r²SCAN+rVV10 gives trigonal SnSbBr (space group P3m1, no. 156) an average volume per atom of 36.9 A^3/atom.
a calculation of effective masses (r²SCAN on HSE06's structure, without spin-orbit coupling) gives defect chalcopyrite CdGa2S4 an effective hole mass mh* along the direction of smallest mass of 1.25 m_0, a hole effective mass in the heaviest direction of 1.41 m_0, an energy separation between the highest and second-highest valence bands at the VBM k-point of 0.04 eV, a minimum CB to CB+1 separation ΔE_min around the CBM of 1.21 eV and a smallest separation ΔE_min to the next band for near-edge hole states of 0.00 eV. As measured, CdGa2S4 (I-4) has a hole mass of 0.59 m_e (single crystal, 10 K, analysis of measured exciton spectra).
r2SCAN meta-GGA gives BiAl(BO3)2 (space group C2) a ΔEf of -2.46 eV atom⁻¹.
r²SCAN+rVV10 gives hexagonal sodium iodide NaI (space group P63/mmc, no. 194) (temperature: 300) a max. principal κL (300 K, BTE, r2SCAN) of 1.37 W/mK, a lowest principal lattice thermal conductivity at 300 K from the phonon Boltzmann equation with r2SCAN force constants of 1.20 W/mK, a κL,max/κL,min at 300 K (r2SCAN, BTE) of 1.14, a Tr(κL)/3 of the isotopically pure material at 300 K (BTE, r2SCAN functional) of 1.26 W/mK, an average relative linewidth ⟨Γ/ω⟩ at 300 K from the r2SCAN phonon Boltzmann equation of 7.1 % and an off-diagonal fraction κOD/κL at 300 K (BTE, r2SCAN) of 6 %.